DFT results

1. Ti3Al (P63/mmc): DFT-PBEsol volume per atom 16.1 Å3/atom; vs experiment: volume 16.72 Å³/atom (300 K, diffraction)
2. UOTe (P4/nmm): AM05+U magnetic moment 0.67 μB per atom
3. V2CrAl (P42/mmc): PET-OMat-S (machine-learned potential) formation energy -0.12 eV per atom
4. monoclinic SnGeS$_2$ (P2$_1$/c), 2 + 2 superlattice: r2SCAN+rVV10 average distance between Sn and its 3 nearest neighbours 2.640 angstrom, average distance between Ge and its 3 nearest neighbours 2.432 angstrom
5. rhombohedral AlGaN$_2$ (R3m), 1 + 1 superlattice: DFT-r2SCAN volume per atom 10.9 Å3/atom
6. trigonal TaCoNiAl (P3m1), 3 + 3 superlattice: DFT-r2SCAN volume per atom 13.1 Å3/atom
7. hexagonal TiAlB$_4$ (P6/mmm), 1 + 1 superlattice: AM05 average DOS within approximately ±0.4 eV of the Fermi level 0.236 states/eV per atom
8. LaNi2Pb (Pmma): DFT-PBEsol average DOS within approximately ±0.4 eV of the Fermi level 0.733 states/eV per atom
9. orthorhombic MgHfZrIn (Pmma), 1 + 1 superlattice: BLYP (remark: doubtful: it includes the strain energy of another functional's geometry) formation energy -0.08 eV per atom
10. tetragonal In$_2$AsP (P4/mmm), 1 + 1 superlattice: DFT (LDA) average DOS within approximately ±0.4 eV of the Fermi level 0.512 states/eV per atom
11. tetragonal Ti$_4$Fe$_3$Ir (P4/mmm): PBEsol+SOC theoretical E$_g$ 0.00 eV
12. Au3Sn (Imm2): PET-MAD-S 1.6 (machine-learned potential) formation energy 0.02 eV per atom
13. orthorhombic Mg$_2$TiNb$_2$In (Amm2), 1 + 1 superlattice: DFT-PBEsol volume per atom 18.7 Å3/atom
14. SrCaTi2O6 (P4/mmm), 2 + 2 superlattice: revTPSS energy at which optical absorption first reaches 10 per micrometre 2.787 eV, optical reflectance for 589 nm light 21.79 %, index of refraction at 589 nm 2.751, optical extinction coefficient at a wavelength of 589 nm 0.000, index of refraction at 193 nm 2.048, optical extinction coefficient at a wavelength of 193 nm 0.987
15. monoclinic Sr$_2$Ca$_2$NiCo$_3$ (Pm), 2 + 2 superlattice: BEEF-vdW (remark: doubtful: it includes the strain energy of another functional's geometry) formation energy 0.16 eV per atom
16. monoclinic Zr$_2$Ir$_4$SnSi (C2/m), 2 + 2 superlattice: DFT-r2SCAN average DOS within approximately ±0.4 eV of the Fermi level 0.513 states/eV per atom
17. tetragonal TaSbRh$_6$ (P4/mmm), 2 + 2 superlattice: optB88-vdW (remark: doubtful: it includes the strain energy of another functional's geometry) formation energy -0.36 eV per atom
18. GdScCu4 (Pmna), 2 + 2 superlattice: PET-OMat-S (machine-learned potential) formation energy -0.23 eV per atom
19. BaSrCa4SeTe5 (C2/m), 2 + 2 superlattice: PET-OMAD-S+D3(BJ) (machine-learned potential) modulus of rigidity (Hill average) 25.14 GPa, isotropic Young's modulus in the Voigt–Reuss–Hill (VRH) scheme 62.87 GPa, polycrystalline Poisson's ratio ν (Hill average) 0.250, polycrystalline longitudinal elastic wave velocity v$_l$ 3.923 km s⁻¹, speed of sound (shear waves, polycrystal) 2.264 km s⁻¹, Θ$_D$ (elastic) 238.0 K
20. Ba2ZrTiO6 (P4mm), 2 + 2 superlattice: MS-PBEl volume per atom 14.1 Å3/atom
21. tetragonal titanium(IV) sulfide (I-42d): DFT-PBEsol formation energy -1.03 eV per atom; vs experiment: TiS2 (hexagonal, P-3m1): formation enthalpy -1.406 eV/atom (298 K)
22. rhombohedral Cd$_3$MgS$_4$ (R3m): DFT-PBEsol formation energy -0.82 eV per atom
23. rhombohedral cadmium cyanamide (R-3m): DFT (LDA) m$_e$* 0.70 m₀
24. monoclinic Ga$_2$PAs (Cm): DFT-r2SCAN volume per atom 21.5 Å3/atom